Calculated properties

Within r2SCAN, LiH2OCl in Cmcm (+1.5% (100) biaxial strain, out-of-plane dimension fixed) (remark: doubtful) is found to have a reciprocal of the direction-averaged inverse hole effective mass of 1.705 mₑ.
Within PBE, Si7C in Amm2 (-1.2% biaxial strain parallel to (001)) is found to have a volume per atom of 17.4 Å³/atom.
Within PBE+D3(BJ), β-trisilicon tetranitride (relaxed from P63) (remark: doubtful: it includes the strain energy of another functional's geometry) is found to have a formation energy of -1.27 eV atom⁻¹. As measured, it has a formation enthalpy of -828 kJ/mol, or -1.226 eV/atom (powder, 298.15 K, fluorine combustion calorimetry).
La2MoAl8 in P4/mmm was studied in MACE-MPA-0 (machine-learned potential), where its B_0 equals 66 GPa.
Within RPBE, a 2D slab of Sc2As2SeS3Te2 (in the Sc2Sb2SeS3Te2 lattice) (remark: doubtful) is found to have an electron affinity of 4.75 eV.
PtSnS in P213 (+1.12% shear strain between [110] and [001]) was studied in HSE06@PBE, where its theoretical band gap equals 1.08 eV.
hafnium(IV) carbide (HfC) in P63/mmc was studied in WC, where its volume per atom equals 14.6 Å³/atom.
Within LDA (VWN), ordered Sn3P0.5As1.5 in R-3m (remark: doubtful) is found to have an electronic density of states near the Fermi level (within about 0.2 eV) of 0.266 states/eV per atom.
Within PET-OMat-S (machine-learned potential), MgNiSe2 in Cm is found to have a formation energy of -0.60 eV atom⁻¹.
ordered Na0.25Rb0.75H in Pmmm (under uniaxial strain of +1% in the [010] direction) was studied in PBE, where its effective mass of electrons equals 0.49 mₑ.
InAl3O6 in Cm (+2.4% biaxial strain in the (010) plane) was studied in PBEsol, where its E_strained − E_unstrained equals 12.61 meV/atom and its avg. in-plane stress (+ = tension) equals 7.934 GPa.
Within PBE, InPN2 in P3m1 (on the lattice of InBN2) is found to have an electronic density of states near the Fermi level (within about 0.2 eV) of 0.452 states/eV per atom and a ⟨v_F⟩ of 3.198 10⁵ m/s.
Ta2W2Se7Te in P1 (under uniaxial strain of +1.6% in the [001] direction) was studied in PBE+D3(BJ) (remark: doubtful: it relaxed to a cell whose proportions differ from the given one's by over 8%), where its volume per atom equals 21.2 Å³/atom.
Au2Ni3Sn2 in C2/m (+0.75% uniaxial strain along [001]) was studied in PET-OMat-S (machine-learned potential), where its volume per atom equals 17.4 Å³/atom.
Pb2ZrTiO6 in P4mm (-1% biaxial strain in the (001) plane) was studied in PBEsol, where its volume per atom equals 13.4 Å³/atom.
Within PBEsol, La2MoFeSi2 in P-4m2 is found to have a magnetic moment per atom of 0.33 μB per atom.
Within RPBE, Ru2Ni in Fm-3m is found to have a volume per atom of 15.0 Å³/atom.
Within PBE, Y3Ti3Al2C2 in P4mm (+3% biaxial strain parallel to (100)) is found to have a length of lattice vector c of 9.398 angstrom, a density ρ of 4.144 g/cm^3, a ⟨d_NN⟩ of 2.377 angstrom, a shortest Y–neighbor distance in the first coordination shell of 2.255 angstrom, a maximum first-shell bond length around yttrium of 2.343 angstrom and an out-of-plane strain normal to (100) of -1.730 %.
Within PBEsol, Zn2GaAl3O8 in Cm (under uniaxial strain of +2% in the [010] direction) is found to have an effective mass of electrons of 0.30 mₑ.
HgV2P4O14 in P-1 (-3% biaxial strain parallel to (010)) was studied in SevenNet-l3i5 (machine-learned potential), where its volume per atom equals 12.6 Å³/atom. As measured, unstrained HgV2P4O14 (P-1) has a volume of 12.29 Å³/atom (diffraction).
NbP4 in P4/mmm was studied in PBE, where its formation energy equals -0.28 eV atom⁻¹.
Within PBE, Rb2PtC2 in P-3m1 is found to have a density ρ of 4.764 g/cm^3, a ⟨d_NN⟩ of 2.189 angstrom, an a of 5.479 angstrom, a length of lattice vector c of 5.228 angstrom and an avg. NN distance at the Rb site (3 neighbors) of 3.209 angstrom. Experimentally, it has a = 5.369, c = 5.224 Å (diffraction).
Within revTPSS, L12 trinickel silicide (in the Ni3Ge lattice) is found to have a theoretical band gap of 0.00 eV. When unstrained Ni3Si (Pm-3m) is measured, the band gap is 0 eV (metallic, no gap).
InLiO in P4/mmm (at 2.5 GPa) was studied in PW91, where its volume per atom equals 13.4 Å³/atom.
Within PBE0@PBE, Y2HfSiO7 in Cm (under uniaxial strain of +0.5% in the [001] direction) is found to have a theoretical band gap of 7.24 eV.
Within PBE, Co5PdNi in Cm (-2% biaxial strain parallel to (001)) is found to have an electronic density of states near the Fermi level (within about 0.2 eV) of 1.095 states/eV per atom, a spin polarisation in the vicinity of the Fermi level of -73.67 %, a maximum site-projected spin moment of 1.774 Bohr magnetons and an avg. in-plane stress (+ = tension) of -6.067 GPa.
Within LDA, alpha-argentic fluoride in Pbca is found to have an electronic density of states near the Fermi level (within about 0.4 eV) of 0.541 states/eV per atom.
Co3Ge2 in P-6m2 (under uniaxial strain of +1.5% in the [0001] direction, other dimensions fixed) was studied in CHGNet 0.3.0 (machine-learned potential), where its E_strained − E_unstrained equals 2.235 meV/atom and its uniaxial stress (tension positive) equals 3.477 GPa.
Sn2HfTiO6 in I4mm (external pressure of 12 GPa) was studied in PBEsol, where its volume per atom equals 12.2 Å³/atom.
Within PBEsol, iridium monosilicide (IrSi) in Pm-3m is found to have a density ρ of 13.83 g/cm^3, a ⟨d_NN⟩ of 2.580 angstrom, an a of 2.979 angstrom and a shortest Ir–X distance (X any atom) of 2.580 angstrom. In experiments on IrSi (Pnma), the density is 13.1 g/cm³.
Within SevenNet-0+D3(BJ) (machine-learned potential), indium(II) telluride (InTe) in P63/mmc is found to have a formation energy of -0.27 eV atom⁻¹. In experiments on InTe (I4/mcm), the formation enthalpy is -17.2 kcal/mol (298 K).
A 2D slab of ordered In0.5Ga0.5Se was studied in PBEsol, where its formation energy equals -0.48 eV atom⁻¹.